First-principles data

Calculations on Ga2B4As3Sb3 [P3m1] with r2SCAN+SOC yield a theoretical smallest direct gap of 0.266 eV.

With revTPSS, we obtain for SrAg2Se2 [P-3m1] a theoretical smallest direct gap of 0.610 eV.

Calculations on Ba3SrTaNbS9 [P3m1] with DFT-HSE06 yield a theoretical smallest direct gap of 1.321 eV.

Calculations on trigonal ZrHfGeS6 [P3m1, no. 156] with DFT (LDA) (remark: doubtful: the gap is so narrow that the bands may be crossed or inverted) yield a theoretical smallest direct gap of 1.003 eV.

Calculations on Mg2YBiO6 [R3] with vdW-DF3-opt2 yield a theoretical smallest direct gap of 1.830 eV.

Calculations on magnesite (magnesium carbonate) [R-3c, no. 167] (at p = 15 GPa) with DFT-PBEsol yield a theoretical smallest direct gap of 5.549 eV.

With DFT (LDA), we obtain for orthorhombic Pb3O4 (red lead) [Pbam, no. 55] a theoretical smallest direct gap of 1.233 eV.

Calculations on SiO2 [P21/c] with DFT-r2SCAN yield a theoretical smallest direct gap of 6.315 eV. In experiments on SiO2 (P42/mnm), the optical gap is 8.75 eV (single crystal, 290 K, optical absorption threshold).

With HISS+SOC, we obtain for cubic SrCaAuSb [F-43m, no. 216] (using the SrCaAuBi cell parameters) a theoretical smallest direct gap of 0.547 eV.

With DFT (LDA), we obtain for trigonal Te (tellurium) [P3_121, no. 152] (at p = 1.5 GPa) (remark: doubtful: the gap is so narrow that the bands may be crossed or inverted) a theoretical smallest direct gap of 0.056 eV. Experimentally, Te (P3121) at ambient pressure has a band gap of 0.33 eV (298 K).

Calculations on monoclinic InSbSeTe2 [C2/m, no. 12] (using the BiSbSeTe2 cell parameters) with HSE06+D3(BJ) yield a theoretical smallest direct gap of 0.328 eV.

With DD-RSH-CAM, we obtain for monoclinic GaPS2Se2 [C2, no. 5] (using the InPS2Se2 cell parameters) a theoretical smallest direct gap of 3.671 eV.